## Ge₂BiGaTe₅ (space group #156)
r²SCAN results
density of states within about 0.4 eV of the Fermi energy: 0.310 states/eV per atom

## niobium monoboride, slab model of the (001) surface, around 8 angstroms thick, outermost niobium swapped out for tantalum
GGA-PBE results
WF: 3.62 eV

## 211 MAX phase AlTi₂C, phosphorus substituting for carbon (PC), sublattice concentration 1/8
PET-OMat-S (machine-learned potential) results
energy of substitution: 1.05 eV

## KInTe2 (space group I4/mcm), Zn substituting for In, 1 in 8
GGA-PBEsol results
energy of substitution: 0.92 eV

## WRhO₂S₂ (space group #65)
GGA-PBE results
remark: doubtful: it includes the strain energy of another functional's geometry
formation energy per atom: -0.82 eV atom⁻¹

## Sn₂PbAu₂Mg (space group #160), (112̄0) slab, t_film = 6.9 Å
MACE-MPA-0 (machine-learned potential) results
surface energy γ: 0.51 J/m²

## VNbO4 (space group I-4m2), (100) surface, 3.9 Å film
LDA+U results
VBM depth below vacuum: 6.05 eV

## scheelite-type silver(I) perrhenate, (001) slab, t_film = 5.7 Å
HSE06@PBE results
electron affinity χ: 4.67 eV

## Ni₂Fe (space group #10)
EAM (force field) results
volume per atom: 10.4 Å3/atom

## sodium nitrite (space group #44)
HSE06@PBE results
remark: doubtful
computed maximum gap around the Fermi energy: 4.347 eV
experiment: optical gap 3.22 eV (77 K, optical absorption onset)

## Sr2MgH6 (space group P-3m1), neutral Li interstitial, 27-atom cell, from the pure elements
SevenNet-0 (machine-learned potential) results
formation enthalpy: -0.64 eV

## Al₃ZnNi₃Fe (space group #99), (110) slab, t_film = 4.1 Å
SevenNet-0 (machine-learned potential) results
surface energy γ: 1.57 J/m²